Q: What does r2SCAN+D3 give for KTiO(AsO4) in Pna21?
A: The electronic part of the relative permittivity (ε_el) is 3.52.

Task: estimate the r2SCANh result for zinc-blende BeTe.
Answer: electronic part of the relative permittivity (ε_el) 6.68
Experiment gives BeTe (F-43m) an electronic permittivity of 6.9.

Task: estimate the GGA-PBE result for monoclinic GaTe.
Answer: electronic part of the relative permittivity (ε_el) 8.07
In experiments on it, the electronic permittivity is 6.2.

Task: estimate the PBE0 result for inverse perovskite LiBaF3.
Answer: electronic part of the relative permittivity (ε_el) 2.43

Task: estimate the BLYP result for BaZnP2O7 in P-1.
Answer: electronic part of the relative permittivity (ε_el) 2.82

Task: estimate the GGA-PBEsol result for BiSbTeSe2 in R3m (structure relaxed with r2SCAN+rVV10) (remark: on the structure from r²SCAN+rVV10).
Answer: electronic part of the relative permittivity (ε_el) 25.6
As measured, BiSbTeSe2 (alloy, R-3m) has an electronic permittivity of 35 (in the basal plane, infrared reflectance and interference fringes).

Q: What does BLYP give for Ba9SrTi10O30 in P4 (remark: it relaxed far from the starting structure)?
A: The electronic part of the relative permittivity (ε_el) is 5.18.

Q: What does r²SCAN give for rock-salt PbTe in Fm-3m (on the r2SCAN+rVV10 structure)?
A: The electronic part of the relative permittivity (ε_el) is 23.5.
Experimentally, PbTe (Fm-3m) has an electronic permittivity of 33 (300 K).